Compound; Symmetry; Functional; Remark; Highest optical phonon frequency at Γ [cm^-1]; measured
PbF2; Fm-3m; DFT (PBE); without LO-TO splitting; 240; highest zone-centre phonon 257 cm⁻¹ (300 K, Raman scattering)